Calculated properties

In experiments on Sb2Se3 (Pnma), the band gap is 1.2 eV (orthorhombic). When orthorhombic Sb₂Se₃ is calculated with SCAN, the calculated E_gap is 1.0 eV.
In the lab, CuIn0.5Ga0.5SeS (alloy, I-42d) shows a band gap of 1.56 eV (nanostructure, 295 K, optical absorption). When ordered CuIn₀.₅Ga₀.₅SeS (space group Fmm2) is calculated with r²SCAN, the calculated E_gap is 0.4 eV.
We ran r²SCAN+rVV10+SOC on yttrium silver tin sulfide (YAgSn₂S₄) (space group P2/m) and found that its calculated E_gap is 0.7 eV.
We ran GGA-PBEsol on the Ru-Au compound RuAu₃ (space group Cmmm) and found that its calculated E_gap is 0.0 eV.
We ran HSE on Nb8AsP7 (space group Cmm2) (+0.8% biaxial strain in the (010) plane) and found that its calculated E_gap is 0.0 eV.
When hafnium zirconium carbide (Hf₂Zr₂C) (space group P3̄m1) is calculated with HSEsol, the calculated E_gap is 0.0 eV.
We ran B3PW91 on ordered AlP₀.₇₅Sb₀.₂₅ (space group Amm2) (-1.2% uniaxial strain along [100]) and found that its calculated E_gap is 1.3 eV.
When ordered Mg₀.₅Cd₀.₂₅Zn₀.₂₅Te (space group P4̄m2) (+3% biaxial strain in the (110) plane) is calculated with LDA+U, the calculated E_gap is 1.3 eV.
When AgZn₂AlSeS₃ (space group Cm) is calculated with GW (G0W0@r²SCAN), the calculated E_gap is 3.0 eV.
We ran PBEsol+DMFT on lithium cobalt silicide (LiCo₂Si) (space group Fm3̄m) and found that its calculated E_gap is 0.0 eV.
When silver copper tantalum telluride (Ag₂CuTaTe₄) (space group P4̄2m) (at 1.5 GPa) is calculated with r²SCANh, the calculated E_gap is 1.8 eV.
We ran HSE on the Mg-Rh-Zn compound MgRhZn (space group P6̄2m) and found that its calculated E_gap is 0.0 eV.